{"formula": "BaCrS2", "sg": "No. 129", "xc": "r2SCAN", "net magnetization [μB/atom]": 1.0}
{"formula": "Co4B3", "sg": "C2/c", "case": "at 10 GPa", "xc": "PBEsol", "unit-cell edge length a [Å]": 6.193, "lattice parameter b [Å]": 4.795, "c [Å]": 7.463, "density ρ [g/cm3]": 8.182, "average nearest-neighbor distance ⟨dNN⟩ [Å]": 1.924, "shortest Co–neighbor distance in the first coordination shell [Å]": 1.955}
{"formula": "gamma-TiH", "sg": "P42/mmc", "xc": "MACE-MPA-0 (machine-learned potential)", "lowest optical phonon frequency at Γ (imaginary shown as negative) [cm^-1]": 166.9}
{"formula": "Ca2F14Mn3Sr2", "sg": "No. 189", "xc": "PBE+U", "E_f [eV per atom]": -3.7}
{"formula": "TaGe2", "sg": "P6222", "xc": "optB88-vdW", "volume per atom [Å^3/atom]": 17, "experiment": "volume = 15.79 Å³/atom (diffraction)"}
{"formula": "AlW", "sg": "Cmm2", "xc": "PW91", "DOS within ~0.2 eV of EF [states/eV per atom]": 0.491}
{"formula": "CuIn2O4", "sg": "No. 227", "xc": "LDA", "net magnetization [μB/atom]": 0.1}
{"formula": "Co2NiSi6", "sg": "No. 164", "xc": "PBEsol", "DOS within ~0.2 eV of EF [states/eV per atom]": 0.220}
{"formula": "cristobalite-type aluminum phosphate", "sg": "No. 82", "xc": "PBE", "unit-cell edge length a [Å]": 5.095, "c [Å]": 7.457, "density ρ [g/cm3]": 2.092, "average nearest-neighbor distance ⟨dNN⟩ [Å]": 1.573, "minimum nearest-neighbour distance for Al [Å]": 1.751, "experiment": "AlPO4 (phase not stated): density = 2566 kg/m³, or 2.566 g/cm³ (298 K)"}
{"formula": "W2Cr", "sg": "P-3m1", "xc": "PBEsol", "calculated bandgap [eV]": 0.0}
{"formula": "IMgPZn", "sg": "No. 156", "case": "+1.6% biaxial strain in (0001), no Poisson relaxation", "xc": "PET-OMat-S (machine-learned potential)", "remark": "without LO-TO splitting", "highest-frequency Γ mode without LO–TO splitting [cm^-1]": 346}
{"formula": "LaBiAl2O6", "sg": "R32", "case": "+0.75% biaxial strain in the (0001) plane", "xc": "PBE", "unit-cell edge length a [Å]": 5.453, "c [Å]": 13.10, "density ρ [g/cm3]": 7.354, "average nearest-neighbor distance ⟨dNN⟩ [Å]": 2.036, "shortest O–neighbor distance in the first coordination shell [Å]": 1.930, "longest O bond length in the first coordination shell [Å]": 1.943}
{"formula": "MgO6Sn5", "sg": "No. 99", "case": "(001) in-plane biaxial strain of +0.75%", "xc": "rev-vdW-DF2", "harmonic mean of the directional hole effective masses [m₀]": 1.397, "E_strain [meV atom⁻¹]": 0.911, "avg. in-plane stress (+ = tension) [GPa]": 1.212}
{"formula": "B2HfTa", "sg": "No. 123", "case": "in the HfTaC2 lattice", "xc": "MACE-MPA-0 (machine-learned potential)", "remark": "without LO-TO splitting", "highest-frequency Γ mode without LO–TO splitting [cm^-1]": 671}
{"formula": "CoFPSn", "sg": "No. 123", "xc": "LDA+U", "volume per atom [Å^3/atom]": 16}
{"formula": "Si4Ge3C", "sg": "P-43m", "case": "+1.5% biaxial strain in the (001) plane", "xc": "PBE", "total density of states (TDOS) at EF [states/eV per atom]": 0.046}
{"formula": "51R-silicon carbide", "sg": "No. 160", "case": "(0001) in-plane biaxial strain of +1.5%", "xc": "EDIP (force field)", "E_strain [meV atom⁻¹]": 7.251, "avg. in-plane stress (+ = tension) [GPa]": 7.333}
{"formula": "orthorhombic bismuth selenide", "sg": "No. 62", "xc": "HSE06@PBE", "calculated Eg^dir [eV]": 1.389, "experiment": "Bi2Se3 (trigonal layered, R-3m): band gap = 0.2 eV (optical measurement)"}
{"formula": "CdHgSTe", "sg": "No. 25", "xc": "PBE0", "calculated bandgap [eV]": 1.2}
{"formula": "Mg3As2", "sg": "Pn-3m", "xc": "PBEsol", "remark": "doubtful", "orientationally averaged electronic relative permittivity εr,∞": 10.14, "isotropically averaged refractive index n(λ → ∞)": 3.184}
{"formula": "GePd6Si2", "sg": "No. 174", "case": "(0001) in-plane biaxial strain of +1.5%", "xc": "PBEsol", "volume per atom [Å^3/atom]": 14}
{"formula": "GeO6Si2", "sg": "No. 5", "xc": "PBEsol", "electron effective mass [m₀]": 0.52}
{"formula": "WS3", "sg": "P4/ncc", "xc": "LDA", "calculated bandgap [eV]": 0.7}
{"formula": "B2Ga2N3P", "sg": "No. 25", "case": "at 8 GPa", "xc": "r2SCAN+D3(BJ)", "calculated bandgap [eV]": 0.0}
{"formula": "Ba2LaNbO6", "sg": "No. 12", "case": "(001) in-plane biaxial strain of -3.6%", "xc": "r2SCAN", "remark": "without LO-TO splitting", "highest-frequency Γ mode without LO–TO splitting [cm^-1]": 783}
{"formula": "NbO", "sg": "Pm-3m", "xc": "PET-OMat-S (machine-learned potential)", "VRH shear modulus G [GPa]": 125.3, "Young's modulus E in the Hill approximation [GPa]": 320.4, "single-crystal elastic constant C11 [GPa]": 478.2, "single-crystal elastic constant C12 [GPa]": 122.9, "single-crystal elastic constant C44 [GPa]": 98.89, "ν_VRH": 0.279}
{"formula": "NbO5Ta", "sg": "No. 10", "case": "(001) in-plane biaxial strain of +2.4%", "xc": "PET-MAD-S 1.6 (machine-learned potential)", "E_strain [meV atom⁻¹]": 2.910, "avg. in-plane stress (+ = tension) [GPa]": 1.149}
{"formula": "MgCu2-type BaPd2", "xc": "PET-MAD-S 1.6 (machine-learned potential)", "volume per atom [Å^3/atom]": 21}
{"formula": "AlCu2Ni", "sg": "No. 65", "xc": "PET-OMat-S (machine-learned potential)", "VRH shear modulus G [GPa]": 41.33, "Young's modulus E in the Hill approximation [GPa]": 113.0, "ν_VRH": 0.368, "longitudinal sound speed in the polycrystalline material [km/s]": 5.206, "shear sound speed (polycrystalline) [km/s]": 2.382, "Debye temperature derived from elastic moduli [K]": 347.9}
{"formula": "InTe (indium monotelluride)", "case": "2D slab", "xc": "PET-MAD-S 1.6 (machine-learned potential)", "in-plane ⟨Y2D⟩ [N/m]": 41.28}
{"formula": "GeO4Zr", "sg": "No. 115", "case": "in the HfZrO4 lattice", "xc": "GW (G0W0 from PBE)", "calculated Eg^dir [eV]": 0.695}
{"formula": "ordered InSe0.25S0.75", "sg": "No. 164", "case": "(0001) in-plane biaxial strain of +1%", "xc": "r2SCAN+D3(BJ)", "electron effective mass [m₀]": 0.15}